Calculated properties

With HSE03, we obtain for ZrGeO4 (zirconium orthogermanate) in P4/nbm a theoretical direct band gap of 5.138 eV.

With PBE+D4, we obtain for Ga2PAs in P3m1 a theoretical direct band gap of 0.863 eV. In the lab, GaP0.5As0.5 (alloy, F-43m) shows a smallest direct gap of 2.04 eV (polycrystal, 1e+17 carriers per cm³, 300 K, electroreflectance).

With GGA-PBEsol, we obtain for 2H-zinc monoselenide a theoretical direct band gap of 1.284 eV. Experimentally, it has a band gap of 2.8 eV (wurtzite).

Calculations on rhombohedral lithium metaniobate in R3c (+2% uniaxial strain along [11-20]) with HSE06@PBE yield a theoretical direct band gap of 5.379 eV. In experiments on unstrained LiNbO3 (R3c), the smallest direct gap is 3.9 eV (single crystal, 298 K, direct transition).

With GGA-PBE, we obtain for OsGe in P213 (+1.6% biaxial strain in the (111) plane, other dimensions held) a theoretical direct band gap of 0.309 eV.

With HSE06@PBE, we obtain for Ge3Si3N8 in R3 (+1% biaxial strain in the (0001) plane) a theoretical direct band gap of 4.135 eV.

With r²SCAN+D3(BJ), we obtain for Ga6PAs5 in Cm (-0.75% biaxial strain in the (001) plane) a theoretical direct band gap of 0.954 eV.

With HSE06@PBE, we obtain for CuPt-ordered InGaP2 in R3m (at 4.5 GPa) a theoretical direct band gap of 1.777 eV. In experiments on Ga0.5In0.5P (CuPt-ordered, R3m) at ambient pressure, the band gap is 1.85 eV (298 K, ordered alloy, smallest gap observed).

With GGA-PBE, we obtain for PbCdSeTe in R3m (-2.4% biaxial strain in the (10-10) plane) (remark: doubtful: the gap is so narrow that the bands may be crossed or inverted) a theoretical direct band gap of 0.898 eV.

Calculations on cubic perovskite CsCdF3 in Pm-3m (+2% biaxial strain in the (001) plane) with GW (G₀W₀@PBE) yield a theoretical direct band gap of 7.126 eV.

With PBE0, we obtain for YSc4N5 in C2/m (-1% biaxial strain in the (001) plane) a theoretical direct band gap of 2.463 eV.

Calculations on layered hexagonal AlN in P63/mmc (-0.75% biaxial strain in the (10-10) plane) with HSE06@PBE yield a theoretical direct band gap of 4.605 eV. In the lab, AlN (F-43m) shows a smallest direct gap of 5.93 eV (film, spectroscopic ellipsometry).